DFT results

With r²SCAN, we obtain for V3Pt (Pm-3m) (NM calculation) a formation energy per atom of -0.27 eV per atom.
With r²SCAN, we obtain for NaCo2O4 (C2/m) a calculated band gap of 0.00 eV.
Calculations on Zr3Ni2CuGa3 (P-62m) with r²SCAN yield a formation energy per atom of -0.61 eV per atom.
Calculations on Be4Al5Mo3O16 (Pm) with r²SCAN+U yield a shear modulus μ of 127.6 GPa and an E of 321 GPa.
Calculations on La2PdPtBi2 (P-4m2) with HSE06 with spin-orbit coupling yield a calculated band gap of 0.00 eV.
Calculations on NbSCl3 (P-1) with r²SCAN+rVV10 yield a magnetization M of 0.00 Bohr magnetons per atom.
With GGA-PBE, we obtain for Y5Mg3 (Im-3m) an atomic volume of 28.8 Å³/atom.
Calculations on tetragonal PbVO3 with r²SCAN+U+rVV10 yield a calculated Eg^dir of 1.70 eV.
Calculations on Ba3Sn2O4Te3 (R3m) with r²SCAN+rVV10 yield a mass per unit volume of 5.52 g/cm^3, an energy above the lowest-energy combination of other phases of 113 meV/atom and an E_coh of 4.65 eV per atom.
With r²SCAN, we obtain for NiAsP (P21) a formation energy per atom of -0.33 eV per atom.
Calculations on AgScP2S6 (P-31c) with r²SCAN+rVV10 yield an atomic volume of 21.2 Å³/atom. Experimentally, it has a volume of 21.28 Å³/atom (diffraction).
Calculations on B2 CoAl (Pm-3m) with r²SCAN yield an atomic volume of 11.4 Å³/atom.